* PbSn3Te4 [Pm-3m]: r2SCAN+rVV10 ΔHf -0.33 eV atom⁻¹
* TaN [I4_1md]: r2SCAN meta-GGA ΔHf -1.30 eV atom⁻¹; vs measured: TaN (hexagonal): formation enthalpy -251 kJ/mol, or -1.3 eV/atom (298 K)
* Y2SiPoO4 [Pbcm]: r2SCAN meta-GGA net magnetization 0.00 μB per atom
* Ag3MgAl3S7 [R3]: r2SCAN meta-GGA average volume per atom 21.6 Å³ per atom
* AgCuMgSiS4 [I-4]: HSE06 hybrid DFT calculated Eg^dir 3.09 eV, calculated band-gap energy (incl. SOC) 3.00 eV, theoretical density 3.60 g/cm3, energy above the convex hull of competing phases -6 meV atom⁻¹
* B8O [R3m]: r2SCAN meta-GGA average volume per atom 7.4 Å³ per atom
* rhombohedral perovskite LaAlO3, (10-14) slab, slab: large: the study of adsorption in HSE06+D4 (starting from r2SCAN's structures) adsorption energy E_ads of OH calculated using HSE06 with the D4 dispersion correction 1.10 eV
* Na2Ti4O9 [C2/m]: r2SCAN meta-GGA net magnetization 0.00 μB per atom
* Al2WO6 [P-31m]: r2SCAN meta-GGA calculated Eg^dir 3.26 eV
* Mg4W3TeO16 [C2], (110) surface: r2SCAN meta-GGA specific surface energy 0.48 J/m^2
* FeAl [Imma]: r2SCAN meta-GGA theoretical density 5.39 g/cm3, energy above the convex hull of competing phases 4 meV atom⁻¹, atomization energy per atom 4.37 eV atom⁻¹, density of states at the Fermi level 0.41 per eV per atom; vs measured: FeAl (Pm-3m): density 5.56 g/cm³
* La2MgZrO6 [P2_1/c], (112) slab: r2SCAN meta-GGA specific surface energy 1.24 J/m^2
* BaLaAuZnSi2 [P3m1]: r2SCAN meta-GGA bulk modulus K 66 GPa
* orthorhombic LaInO3 [Pnma]: HSE06 hybrid DFT ΔHf -2.60 eV atom⁻¹
* CoAg6Al2 [I4/mmm]: r2SCAN meta-GGA average volume per atom 15.7 Å³ per atom
* PtTe6 [R-3], (10-11) slab: r2SCAN+rVV10 electron work function 4.82 eV
* kyanite (Al2SiO5): HSE06 hybrid DFT calculated band gap Eg 7.72 eV; vs measured: band gap 9.4 eV (kyanite, 300 K, normal-incidence specular reflectance)
* InTa3Se6 [P-62m], (0001) slab: r2SCAN+rVV10 specific surface energy 0.20 J/m^2
* AgHgVO4 [Pnma]: r2SCAN meta-GGA ΔHf -1.43 eV atom⁻¹
* MgSc2HfTe6 [P-31m]: G0W0 from r2SCAN (with r2SCAN's spin-orbit coupling added) minimum vertical band gap from one-shot GW with spin-orbit coupling 1.88 eV, calculated minimum direct gap minus fundamental gap from G0W0 with spin-orbit coupling 0.73 eV
* GaVI2Br [Cmcm]: r2SCAN+rVV10 ΔHf -0.66 eV atom⁻¹
* NiGe2 [Cmce]: r2SCAN meta-GGA bulk modulus K 124 GPa
* Li4Zn3S5 [P-4m2], (201) slab: r2SCAN meta-GGA (remark: may be polar) specific surface energy 0.55 J/m^2
* Li7BaBi [P3m1]: DFT (PBEsol) bulk modulus K 16 GPa
* Al2GeSiS6 [Cc]: r2SCAN+rVV10 bulk modulus K 24 GPa
* Ba2Bi2O5 [Pbam]: r2SCAN meta-GGA theoretical density 7.86 g/cm3, atomization energy per atom 4.61 eV atom⁻¹
* ZrAuGa [F-43m]: r2SCAN meta-GGA average volume per atom 20.5 Å³ per atom
* Hf2TiNb4C5 [C2/m]: r2SCAN meta-GGA net magnetization 0.00 μB per atom
* NaBa2LaPt2Zn2C12 [P-3m1]: r2SCAN+rVV10 ΔHf -0.31 eV atom⁻¹
* SrTa2O6 [Pbcn]: r2SCAN meta-GGA calculated band gap Eg 4.90 eV; vs measured: SrTa2O6 (Pnma): band gap 4.4 eV (powder, diffuse-reflection absorption spectroscopy)
* La3SbTe3 [R3c]: DFT (PBEsol) modulus of elasticity in shear 34 GPa, Young's modulus E 86 GPa
* Mo4Al3B4 [Immm]: r2SCAN meta-GGA ΔHf -0.39 eV atom⁻¹